First-principles data

| formula | symmetry | case | theory | result | lab value |
|---|---|---|---|---|---|
| ordered Hf0.25Zr0.5Ti0.25O2 | No. 21 | - | GGA-PBEsol | a-axis length 5.557 Å; b 10.39 Å; cell parameter along the c axis 5.563 Å; density ρ 5.552 g/cm^3; average nearest-neighbour interatomic distance 2.005 Å; avg. distance from O to its 3 NNs 2.053 Å | - |
| SnPb2SeTe2 | P-3m1 | - | GGA-PBEsol | a-axis length 4.441 Å; cell parameter along the c axis 10.87 Å; density ρ 7.759 g/cm^3; average nearest-neighbour interatomic distance 3.104 Å; min. internuclear distance 3.069 Å | - |
| zinc-blende indium antimonide | - | - | GGA-PBEsol | a-axis length 6.522 Å | a = 6.479 Å (zincblende) |
| inverse spinel magnesium gallate | No. 74 | In_Ga (6-fold site), on 1 of 8 sublattice sites | GGA-PBEsol | a-axis length 5.874 Å; b 5.983 Å; cell parameter along the c axis 8.325 Å; average distance from the dopant site to its 6 nearest neighbors 2.141 Å; volumetric strain based on volume per atom 2.778 % | - |
| cadmium chromium selenide | No. 141 | As_Se, on 1 of 16 sublattice sites | GGA-PBEsol | a-axis length 7.545 Å; cell parameter along the c axis 10.68 Å; average distance from the dopant site to its 4 nearest neighbors 2.493 Å; volumetric strain based on volume per atom -0.406 % | - |
| Pb2HfTiO6 | P4mm | Sb substituting for Pb, 1 in 8 | GGA-PBE | a-axis length 5.694 Å; cell parameter along the c axis 4.342 Å; average distance from the dopant site to its 4 nearest neighbors 2.164 Å; volumetric strain based on volume per atom 0.290 % | - |
| In5GaN6 | P31m | Mg substituting for In (site 2 of 2), 1 in 15 | r²SCAN | a-axis length 6.026 Å; cell parameter along the c axis 5.617 Å; average distance from the dopant site to its 4 nearest neighbors 2.124 Å; volumetric strain based on volume per atom -0.873 % | - |
| vacancy-ordered double perovskite rubidium hexabromostannate | - | - | r²SCAN | a-axis length 10.75 Å | a = 10.577 Å (single crystal, 101 K, single-crystal X-ray diffraction) |
| InGaSTe | - | sheet | GGA-PBE | a-axis length 4.027 Å; average nearest-neighbour interatomic distance 2.618 Å; out-of-plane distance between the outermost atoms 5.079 Å; avg. distance from S to its 3 NNs 2.574 Å | - |
| ordered MoS1.5Se0.5 | No. 11 | - | rev-vdW-DF2 | a-axis length 5.539 Å; b 3.200 Å; cell parameter along the c axis 12.56 Å; density ρ 5.475 g/cm^3; average nearest-neighbour interatomic distance 2.429 Å; β (conventional cell) 90.45 deg | - |
| Sn4Ge2Se3Te3 | No. 156 | - | r²SCAN | a-axis length 4.255 Å; cell parameter along the c axis 22.10 Å | - |
| ordered Mg0.5Zn0.5O | No. 156 | N_O (next to 1 Mg and 3 Zn), 8.33% N doping, +2.4% biaxial strain in the (0001) plane | GGA-PBE | a-axis length 3.379 Å; cell parameter along the c axis 5.052 Å; average distance from the dopant site to its 4 nearest neighbors 2.018 Å; volumetric strain based on volume per atom -0.218 % | - |
| zinc silicon nitride | No. 160 | Li_Zn, 1 in every 7, with +0.8% equibiaxial strain parallel to (0001) in the ordered crystal's frame | PBE+D3(BJ) | a-axis length 3.084 Å; cell parameter along the c axis 15.48 Å; average distance from the dopant site to its 4 nearest neighbors 1.951 Å; volumetric strain based on volume per atom -0.131 % | - |
| MoTaS4 | P-6m2 | - | rev-vdW-DF2 | a-axis length 3.246 Å; cell parameter along the c axis 12.24 Å | - |
| PtTe | No. 166 | Sb_Te, Sb doping level: 12.5% | PBE+D3(BJ) | a-axis length 3.962 Å; cell parameter along the c axis 19.65 Å; average distance from the dopant site to its 3 nearest neighbors 2.609 Å; volumetric strain based on volume per atom -0.202 % | - |
| ordered In0.75Al0.25As0.5Sb0.5 | No. 8 | - | GGA-PBE | a-axis length 7.701 Å; b 4.456 Å; cell parameter along the c axis 14.75 Å; density ρ 5.099 g/cm^3; average nearest-neighbour interatomic distance 2.664 Å; avg. distance from Al to its 4 NNs 2.654 Å | - |